First-principles data

[GW (G₀W₀@r2SCAN)] ordered MgS0.2Se0.8 [I4/mmm], under biaxial strain of +1.5% in the (001) plane, other dimensions fixed: calculated minimum direct band gap = 3.401 eV
[GFN1-xTB (tight binding)] Mo3S4SeTe [Cm], under 6 GPa pressure: calculated minimum direct band gap = 1.310 eV
[PBE0] Zn3V2O8 [P-1]: calculated minimum direct band gap = 5.234 eV; vs expt.: Zn3V2O8 (Cmce): band gap 2.96 eV (powder, UV-vis absorption edge with integrating sphere)
[DFT-HSE06] MgCaSi2N4 [I-4]: calculated minimum direct band gap = 5.314 eV
[TASK] AsP3O4F4 [P1]: calculated minimum direct band gap = 5.072 eV
[HISS] LiC2HO2 [P-1], +1.5% uniaxial strain along [100]: calculated minimum direct band gap = 5.262 eV
[HISS] AlIn3SbPAs2 [Cm]: calculated minimum direct band gap = 0.860 eV, hole conductivity effective mass (directional harmonic mean) = 0.160 m0
[r2SCAN-L] ZnAl2SiN4 [I-42m]: calculated minimum direct band gap = 3.860 eV
[AK13] Ga3BP3Sb [Amm2]: calculated minimum direct band gap = 1.633 eV
[B3PW91] silver aluminum oxide AgAlO2 [I-42d]: calculated minimum direct band gap = 2.924 eV
[optB86b-vdW] In7P6As [R3m]: calculated minimum direct band gap = 0.218 eV
[SG4] anti-Ruddlesden-Popper Ca4Sb2O [I4/mmm]: calculated minimum direct band gap = 1.054 eV
[DFT-PBEsol] strontium aluminum sulfide SrAl2S4 [I422], under biaxial strain of +1.6% in the (110) plane, other dimensions fixed: calculated minimum direct band gap = 3.782 eV
[DFT-HSE06] Rb3SbTe3 [R3m]: calculated minimum direct band gap = 1.836 eV, hole conductivity effective mass (directional harmonic mean) = 0.882 m0
[GW (G₀W₀@r2SCAN)] potassium cadmium tin bromide K2CdSnBr6 [R3]: calculated minimum direct band gap = 3.820 eV
[LDA (VWN)] Rb2Ca2SbBi [P4mm], +1.5% uniaxial strain along [100]: calculated minimum direct band gap = 1.089 eV
[v2-sregTM] half-Heusler PdZrGe: calculated minimum direct band gap = 1.253 eV
[DFT-HSE06] magnesium mercury zinc telluride MgHg2ZnTe4 [Pmm2]: calculated minimum direct band gap = 1.133 eV, hole conductivity effective mass (directional harmonic mean) = 0.190 m0
[vdW-DF] NaAuS2 [P4/mbm]: calculated minimum direct band gap = 1.036 eV
[r2SCANh] PdSiS3 [C2/m]: calculated minimum direct band gap = 2.397 eV
[DFT-HSE06] BaB2GeO6 [R-3], ε_[0001] = -0.75%, uniaxial: calculated minimum direct band gap = 6.312 eV
[DFT-HSE06] lithium cadmium tin bromide Li2CdSnBr6 [R3]: calculated minimum direct band gap = 3.484 eV
[GLLB-SC] SnSiS4 [I-4]: calculated minimum direct band gap = 4.066 eV
[DFT (LDA)] strontium silver sulfide SrAg2S2 [I4/mmm], lattice fixed to that of BaAg2S2: calculated minimum direct band gap = 0.376 eV
[vdW-DF-cx] Al4GaPSb4 [R3m]: calculated minimum direct band gap = 0.192 eV
[DFT-HSE06] BeHF [I2_12_12_1], -3% isotropic strain within the (100) plane: calculated minimum direct band gap = 8.151 eV
[DFT-HSE06] K3VO4 [I-42m], +1% biaxial strain in the (001) plane: calculated minimum direct band gap = 5.257 eV
[DFT-HSE06] SnCdSiO5 [C2/c], ε_[001] = -1.6%, uniaxial: calculated minimum direct band gap = 4.284 eV
[optPBE-vdW] Ca2TiO4 [I4/mmm], on the lattice of Ca2SiO4: calculated minimum direct band gap = 2.400 eV
[DFT (LDA)] magnesium cadmium zinc oxide Mg2CdZnO4 [R-3m], under 5 GPa pressure: calculated minimum direct band gap = 2.144 eV
[HSE12s] silver bismuth fluoride AgBiF4 [I4_1/amd]: calculated minimum direct band gap = 5.471 eV
[DD-r2SCANH+SOC] Al3InPSb3 [R3m], uniaxial ε_[11-20] = -3%, ε⊥ = 0: calculated minimum direct band gap = 0.969 eV